DFT results

compound & symmetry & system & functional & remark & highest Γ-point phonon frequency [cm-1] & experiment \\
\hline
CaAgRhH6 & F-43m, cubic & +0.75% axial strain in the [001] direction & DFT-r2SCAN & without LO-TO splitting & 1956 & - \\
ordered Si0.5Ge0.5 & P-4m2, tetragonal & - & DFT-r2SCAN & without LO-TO splitting & 479 & Si0.5Ge0.5 (diamond-type random alloy, Fd-3m): highest zone-centre phonon 490 cm⁻¹ (film, 300 K, Raman scattering) \\
CeFeGe3 & I4mm, tetragonal & -1% axial strain in the [001] direction & DFT-PBEsol & without LO-TO splitting & 336 & - \\
B1 ZrC & - & - & PET-OMat-S (machine-learned potential) & without LO-TO splitting & 360 & zone-centre TO phonon 13 THz, or 434 cm⁻¹ (zone-centre optical mode, TO and LO not distinguished) \\
Mg5PdZn & P4/mmm & - & DFT-HSE06 & without LO-TO splitting & 285 & - \\
ordered Sc0.2In0.6Ga0.2N & R3m, rhombohedral & -2.25% equibiaxial strain in (0001), other strain components zero & DFT-r2SCAN & without LO-TO splitting & 725 & - \\
Ag3AlGa2O6 & C2/m, monoclinic & -1% axial strain in the [001] direction & DFT-r2SCAN & without LO-TO splitting & 688 & - \\
AgCuSi & P-6m2 & - & DFT-HSE06 & without LO-TO splitting & 251 & - \\